DFT-PBEsol predicts that In4CN3 (space group Pm-3m, No. 221) has a Hill-averaged Poisson ratio of 0.266, a longitudinal wave speed cL in a polycrystal of 5.925 km/s, a transverse acoustic velocity vT in polycrystalline form of 3.347 km/s and a Debye temperature from elastic constants of 473.8 K.
DFT (LDA) predicts that rock-salt YBi (space group Fm-3m, No. 225) has a Hill-averaged Poisson ratio of 0.256, a longitudinal wave speed cL in a polycrystal of 3.653 km/s, a transverse acoustic velocity vT in polycrystalline form of 2.093 km/s and a Debye temperature from elastic constants of 224.7 K.
DFT (r2SCAN) predicts that LiI (space group Fm-3m, No. 225) has a Hill-averaged Poisson ratio of 0.227, a longitudinal wave speed cL in a polycrystal of 3.088 km/s, a transverse acoustic velocity vT in polycrystalline form of 1.835 km/s and a Debye temperature from elastic constants of 201.9 K. In experiments on LiI (Fm-3m), the Poisson's ratio is 0.264 (single crystal, 300 K), the longitudinal speed of sound is 2.85 km/s (298 K), the transverse speed of sound is 1.608 km/s (isotropic speed) and the Debye temperature is 178 K (rocksalt, from elastic constants, low-temperature limit).
DFT-PBEsol gives LaPbAlTiO6 (space group F-43m) a Hill-averaged Poisson ratio of 0.264, a longitudinal wave speed cL in a polycrystal of 6.757 km/s, a transverse acoustic velocity vT in polycrystalline form of 3.828 km/s and a Debye temperature from elastic constants of 563.5 K.
DFT-PBEsol gives Y3InP4 (space group Pm-3m, No. 221) a Hill-averaged Poisson ratio of 0.262, a longitudinal wave speed cL in a polycrystal of 5.617 km/s, a transverse acoustic velocity vT in polycrystalline form of 3.191 km/s and a Debye temperature from elastic constants of 377.3 K.
DFT-PBE predicts that CsSrI3 (space group Pm-3m, No. 221) has a Hill-averaged Poisson ratio of 0.299, a longitudinal wave speed cL in a polycrystal of 2.392 km/s, a transverse acoustic velocity vT in polycrystalline form of 1.280 km/s and a Debye temperature from elastic constants of 112.4 K.
DFT (LDA) gives α-Sn (space group Fd-3m, No. 227) a Hill-averaged Poisson ratio of 0.249, an empirically predicted hardness HV of 4.156 GPa, a longitudinal wave speed cL in a polycrystal of 3.712 km/s, a transverse acoustic velocity vT in polycrystalline form of 2.145 km/s and a Debye temperature from elastic constants of 221.1 K. Measurements on it find a Debye temperature of 210 K (gray, calorimetric, low-temperature limit). Measurements on Sn (I41/amd) find a Poisson's ratio of 0.33 (293 K, annealed), a Vickers hardness of 5 kgf/mm², a longitudinal speed of sound of 3.43 km/s and a transverse speed of sound of 1670 m/s (298 K, rolled).
DFT-PBE gives SnC7 (space group P-43m, No. 215) a Hill-averaged Poisson ratio of 0.204, an empirically predicted hardness HV of 29.48 GPa, a longitudinal wave speed cL in a polycrystal of 10.08 km/s, a transverse acoustic velocity vT in polycrystalline form of 6.147 km/s, a Debye temperature from elastic constants of 1005 K and a hole eff. mass (directional harmonic avg.) of 0.370 m0.
DFT-PBEsol gives Ca3GeSe4 (space group Pm-3m) a Hill-averaged Poisson ratio of 0.242, a longitudinal wave speed cL in a polycrystal of 4.795 km/s, a transverse acoustic velocity vT in polycrystalline form of 2.796 km/s and a Debye temperature from elastic constants of 317.9 K.
DFT (r2SCAN) predicts that antiperovskite Sc3InN (space group Pm-3m) has a Hill-averaged Poisson ratio of 0.190, a longitudinal wave speed cL in a polycrystal of 6.838 km/s, a transverse acoustic velocity vT in polycrystalline form of 4.231 km/s and a Debye temperature from elastic constants of 532.2 K.
DFT-PBEsol predicts that BaAl2 (space group Fd-3m, No. 227) (lattice parameters set to CaAl2 values) has a Hill-averaged Poisson ratio of 0.254, a longitudinal wave speed cL in a polycrystal of 5.557 km/s, a transverse acoustic velocity vT in polycrystalline form of 3.193 km/s and a Debye temperature from elastic constants of 383.1 K.
DFT-PBE predicts that Na2TaNbO6 (space group Fm-3m, No. 225) has a Hill-averaged Poisson ratio of 0.260, a longitudinal wave speed cL in a polycrystal of 7.773 km/s, a transverse acoustic velocity vT in polycrystalline form of 4.428 km/s and a Debye temperature from elastic constants of 630.0 K.
EAM (force field) predicts that fcc Co has a Hill-averaged Poisson ratio of 0.347, a longitudinal wave speed cL in a polycrystal of 5.406 km/s, a transverse acoustic velocity vT in polycrystalline form of 2.615 km/s and a Debye temperature from elastic constants of 391.4 K. In experiments on Co (Fm-3m), the Poisson's ratio is 0.337 (β (fcc), 298 K) and the Debye temperature is 410 K (cubic). In experiments on Co (P63/mmc), the longitudinal speed of sound is 5.73 km/s (polycrystal) and the transverse speed of sound is 3.1 km/s (293 K).
DFT-PBEsol predicts that cubic GeTe has a Hill-averaged Poisson ratio of 0.179, a longitudinal wave speed cL in a polycrystal of 4.291 km/s, a transverse acoustic velocity vT in polycrystalline form of 2.682 km/s and a Debye temperature from elastic constants of 297.8 K. Measurements on GeTe (R3m) find a Poisson's ratio of 0.27 (resonant ultrasound spectroscopy at room temperature), a longitudinal speed of sound of 3.3 km/s (polycrystal, resonant ultrasound spectroscopy), a transverse speed of sound of 1.8 km/s (polycrystal, resonant ultrasound spectroscopy) and a Debye temperature of 166 K (calorimetric, low-temperature limit).
DFT (r2SCAN) predicts that B1 InN has a Hill-averaged Poisson ratio of 0.254, a longitudinal wave speed cL in a polycrystal of 6.268 km/s, a transverse acoustic velocity vT in polycrystalline form of 3.598 km/s and a Debye temperature from elastic constants of 510.5 K. As measured, InN (P63mc) has a Debye temperature of 660 K (298 K).
DFT-PBE predicts that TiO (space group Pm-3m, No. 221) has a Hill-averaged Poisson ratio of 0.389, a longitudinal wave speed cL in a polycrystal of 7.646 km/s, a transverse acoustic velocity vT in polycrystalline form of 3.256 km/s and a Debye temperature from elastic constants of 488.0 K. When TiO (phase not stated) is measured, the Debye temperature is 410 K.
DFT-PBEsol gives IrBi3 (space group Im-3, No. 204) a Hill-averaged Poisson ratio of 0.286, a longitudinal wave speed cL in a polycrystal of 3.458 km/s, a transverse acoustic velocity vT in polycrystalline form of 1.891 km/s and a Debye temperature from elastic constants of 206.2 K.
GFN1-xTB (tight binding) gives CuCl (space group Fm-3m) a Hill-averaged Poisson ratio of 0.364, a longitudinal wave speed cL in a polycrystal of 4.920 km/s, a transverse acoustic velocity vT in polycrystalline form of 2.273 km/s and a Debye temperature from elastic constants of 298.0 K. As measured, CuCl (F-43m) has a Debye temperature of 179 K. As measured, CuCl (zincblende, F-43m) has a Poisson's ratio of 0.396 (Hill average from single-crystal stiffnesses, ultrasonic pulse), a longitudinal speed of sound of 3.512 km/s (Hill average from single-crystal stiffnesses, ultrasonic pulse) and a transverse speed of sound of 1.456 km/s (Hill average from single-crystal stiffnesses, ultrasonic pulse).
SCAN gives griceite (LiF) a Hill-averaged Poisson ratio of 0.206, a longitudinal wave speed cL in a polycrystal of 7.706 km/s, a transverse acoustic velocity vT in polycrystalline form of 4.686 km/s and a Debye temperature from elastic constants of 768.5 K. Experiment gives it a Poisson's ratio of 0.216 (rock salt, 295 K, adiabatic, Hill average from single-crystal constants, ultrasonic pulse), a longitudinal speed of sound of 7.32 km/s, a transverse speed of sound of 4.301 km/s (rock salt, 295 K, adiabatic, Hill average from single-crystal constants, ultrasonic pulse) and a Debye temperature of 732 K (measured at about half the Debye temperature).
DFT-PBEsol gives Sc3AlN (space group Pm-3m, No. 221) a Hill-averaged Poisson ratio of 0.188, a longitudinal wave speed cL in a polycrystal of 8.284 km/s, a transverse acoustic velocity vT in polycrystalline form of 5.134 km/s and a Debye temperature from elastic constants of 658.6 K.
vdW-DF-cx gives double perovskite Cs2NaYF6 a Hill-averaged Poisson ratio of 0.247, a longitudinal wave speed cL in a polycrystal of 3.642 km/s, a transverse acoustic velocity vT in polycrystalline form of 2.111 km/s and a Debye temperature from elastic constants of 262.5 K.
DFT-PBEsol gives rock-salt SrS a Hill-averaged Poisson ratio of 0.233, a longitudinal wave speed cL in a polycrystal of 5.167 km/s, a transverse acoustic velocity vT in polycrystalline form of 3.049 km/s and a Debye temperature from elastic constants of 336.5 K.
optB86b-vdW gives AlN (space group F-43m, No. 216) a Hill-averaged Poisson ratio of 0.246, an empirically predicted hardness HV of 18.36 GPa, a longitudinal wave speed cL in a polycrystal of 10.59 km/s, a transverse acoustic velocity vT in polycrystalline form of 6.145 km/s and a Debye temperature from elastic constants of 925.1 K. When AlN (P63mc) is measured, the Poisson's ratio is 0.26, the Knoop hardness is 12 GPa (295 K), the longitudinal speed of sound is 10570 m/s, the transverse speed of sound is 6280 m/s (ceramic) and the Debye temperature is 950 K.
PBE+D3(BJ) predicts that zinc-blende CdSe has a Hill-averaged Poisson ratio of 0.373, a longitudinal wave speed cL in a polycrystal of 3.551 km/s, a transverse acoustic velocity vT in polycrystalline form of 1.596 km/s and a Debye temperature from elastic constants of 174.8 K. When CdSe (P63mc) is measured, the Poisson's ratio is 0.37, the longitudinal speed of sound is 3.63 km/s, the transverse speed of sound is 1.59 km/s and the Debye temperature is 181 K.